First-principles data

[HSE06] wurtzite indium phosphide(101̄0) surface (P6₃mc), 10.8 Å thin film: computed minimum direct energy gap = 1.798 eV [observed: InP (P63mc): band gap = 1.42 eV (nanostructure, 300 K, photoluminescence)]
[PBEsol] W3Mo2 (I4/mmm): unit-cell edge length a = 3.144 Å, c lattice constant = 15.72 Å, density = 15.88 g/cm³, nearest-neighbor distance averaged over all atoms = 2.721 Å, minimum interatomic distance = 2.716 Å
[PBE] Pt2Mo-type VNi₂(001) surface (Immm), 15.0 Å thin film: DOS near E_F (about ±0.2 eV) = 1.141 states/eV per atom
[r2SCAN] Mg2Cd2ZnHg3Te8 (Cm): reciprocal of the direction-averaged inverse hole effective mass = 0.195 m₀, enthalpy of mixing ΔH_mix from the Pmm2 end members MgCdHg₂Te₄ and MgCdZn₂Te₄ = 1.318 meV per atom
[BLYP] Fe6 Mn1(100) surface (C2/m), 4.4 Å thin film: computed band gap = 0.0 eV
[PBE] Au4 Cr1 (I4/m): DOS near E_F (about ±0.2 eV) = 0.498 states/eV per atom, spin polarization near the Fermi level = 28.21 %, maximum spin magnetic moment on a single atom = 3.359 μ_B [observed: ordered moment = 3.2 μB (Au4X structure, for Cr, literature magnetic measurement)]
[PBEsol] C1 Ge4 Si5 (R3m): unit-cell edge length a = 3.765 Å, c lattice constant = 46.38 Å, density = 3.876 g/cm³, nearest-neighbor distance averaged over all atoms = 2.243 Å, minimum interatomic distance = 1.897 Å
[MACE-MPA-0+D3(BJ) (machine-learned potential)] As1 I6 Sb1 (R3): formation enthalpy = -0.6 eV per atom
[PBE+D3(BJ)] KAu4Sn2 (I4/mcm), La substituting for K, 1 in 4 (remark: doubtful: it includes the strain energy of another functional's geometry): substitution energy E_sub = -0.9 eV
[MACE-MPA-0 (machine-learned potential)] Al2 As1 P1(112̄0) surface (R3̄m), 16.4 Å thin film: specific surface energy = 0.7 J/m²
[r2SCAN] Ru2Pt (Immm), (010) surface, 9.6 Å film: specific surface energy = 3.0 J/m²
[MACE-MPA-0 (machine-learned potential)] Mo4 Ta1 Y1 (F4̄3m): formation enthalpy = 0.1 eV per atom
[GFN1-xTB (tight binding)] S1 Se1 W1, neutral antisite S on the Se sublattice (SSe) in a sheet, periodic cell with 36 atoms: computed widest DOS gap near the Fermi level E_F = 2.086 eV, computed gap between the highest occupied and lowest unoccupied levels = 2.086 eV
[vdW-DF-cx] hexagonal sodium bismuthide (P6₃/mmc): computed gap between the highest occupied and lowest unoccupied levels = 0.000 eV
[r2SCAN] LiInO2 (R-3m), (11-20) surface, 6.4 Å film: E_vac − E_CBM = 3.8 eV
[rev-vdW-DF2] Mo3 S8 W1 (Pmm2), Br-on-S substitution (BrS) (site 4 of 4), 1 in every 16 substituted: substitution energy E_sub = 1.5 eV
[PBE+rVV10L] TiSi2-type titanium digermanide(100) surface, 7.5 Å thin film: computed band gap = 0.0 eV [observed: bulk TiGe2 (Fddd): band gap = 0 eV (metallic, no gap)]
[PBE] Pt4 S3 Se5 (P3m1), neutral Se-site vacancy (VSe) (site 2 of 5), 36-atom supercell, referenced to the pure elements (remark: doubtful: it includes the strain energy of another functional's geometry): E_f = 1.4 eV
[LDA] Mo2 Re1(001) surface (Fmmm), 13.2 Å thin film (remark: doubtful: it includes the strain energy of another functional's geometry): specific surface energy = 3.4 J/m²
[r2SCAN] GaSe, neutral Se vacancy in a sheet, 32-atom cell (remark: doubtful): E_vac − E_VBM = 5.7 eV
[r2SCAN] Ge1 O4 Si1(110) surface (C222₁), 15.2 Å thin film (remark: doubtful: it includes the strain energy of another functional's geometry): specific surface energy = 1.0 J/m²
[PBEsol] PdSbSe (P213), (001) surface, 6.3 Å film: nearest-neighbor distance averaged over all atoms = 2.564 Å, film thickness measured between the outermost atomic centers = 4.694 Å, minimum interatomic distance = 2.542 Å
[PBEsol] Cu2 Hf1 P2 (P3̄m1): DOS near E_F (about ±0.4 eV) = 0.149 states/eV per atom
[PBE+D3(BJ)] Ga1 Te4 V1 (P2/m), neutral Te-site vacancy (v_Te) (next to 2 Ga and 1 V), periodic cell with 24 atoms: DOS near E_F (about ±0.4 eV) = 0.557 states/eV per atom, spin polarization near the Fermi level = -4.17 %, total magnetization of the cell = 0.176 μ_B, maximum spin magnetic moment on a single atom = 1.225 μ_B
[HSE06] Bi1 Sb1 Te3, neutral Te-site vacancy (VTe) (next to 2 Bi and 1 Sb) in a sheet, periodic cell with 20 atoms: computed gap between the highest occupied and lowest unoccupied levels = 0.713 eV
[PET-OMAD-S (machine-learned potential)] IrPtSi2 (Pmc21) (remark: without LO-TO splitting): highest phonon wavenumber at q = 0 (without LO–TO splitting) = 438 cm^-1
[PBE+SOC] Se1 Te1 Zr1 (P3m1), atomically thin sheet, layer count 5: computed band gap = 0.0 eV
[rev-vdW-DF2] Hf1 S1 Se1 (C2/m), atomically thin sheet, 1-layer-thick film: computed minimum direct energy gap = 0.846 eV
[PBEsol] Cu3 Ni1(111) surface (Pm3̄m), 4.1 Å thin film (remark: doubtful): DOS near E_F (about ±0.2 eV) = 0.670 states/eV per atom
[PBE] Sr2F3Cl (R3m), (11-20) surface, 8.3 Å film: E_vac − E_CBM = 1.4 eV
[HSE03] LaLuN2 (P4/mmm) (remark: doubtful: the step to a band edge, which was taken from another method's bands, may not hold here): computed band gap = 0.0 eV
[PW91] α′-CoFe: net magnetization = 2.3 Bohr magnetons per atom [observed: saturation moment per atom = 2.4 μB (nearly complete atomic order)]